When trigonal SrPdPO6 (P312, trigonal) is calculated with HSE06, the V/N is 12.3 A^3/atom.

When HfZr3O8 (P-4m2) is calculated with HSE06, the calculated bandgap is 5.82 eV.

We ran PBEsol on tetragonal Ti3MoRu3Co (P4mm, tetragonal) (ε_biax = +3% in the (100) plane, all other strains zero) and found that its N(E) within ~0.2 eV of EF is 0.609 states/eV per atom, its spin polarisation near the Fermi level is -6.31 %, its maximum site-projected spin moment is 1.377 μ_B, its strain energy is 39.70 meV per atom and its mean in-plane stress σ∥ (positive = tensile) is 14.24 GPa.

When orthorhombic dicobalt boride (Fddd, orthorhombic) (FM) is calculated with PBEsol, the total magnetic moment per atom is 0.64 μB/atom. Experiment gives Co2B (I4/mcm) a saturation moment per atom of 0.5222 μB (single crystal, easy-axis spontaneous magnetization from Arrott-Belov plots).